DFT results

Compound, Space group, System, Theory, Atomic volume [Å3/atom], observed
zirconium digermanide, P6/mmm, -, GGA-PBEsol, 18.6, ZrGe2 (Cmcm): volume 17.78 Å³/atom (diffraction)
TaPt3 intermetallic, Pmmn, -, r²SCAN, 15.6, volume 15.39 Å³/atom (diffraction)
BaSr3O8, Fmmm, -1% uniaxial strain along [001], r²SCAN, 15.8, -
ordered Hg0.25Cd0.75Se0.5Te0.5, R3m, under biaxial strain of -1% in the (10-10) plane, Stillinger-Weber (force field), 30.3, -
Nb2Ti3Cu4 intermetallic, P-3m1, -, GGA-PBEsol, 14.6, -
C4Cl3CoO4Si, R3, uniaxial strain ε = +1.5% along [11-20], HSE06+D3, 20.1, -
ditungsten pentoxide, C2/c, under biaxial strain of -2% in the (001) plane, HSE, 11.4, -
Rb2TiClBr5, I4mm, -, HSE, 33.2, -
Rh2Pd3, R-3m, -, r²SCAN, 14.5, -
CuZnGaSe3, P1, Cm order with 71% unlike pairs, GGA-PBEsol, 21.9, -
MnFeSn, Pnma, -, r²SCAN, 16.1, -
ordered AuAl0.5Ga0.5Se2, I-4, -, GGA-PBEsol, 24.0, -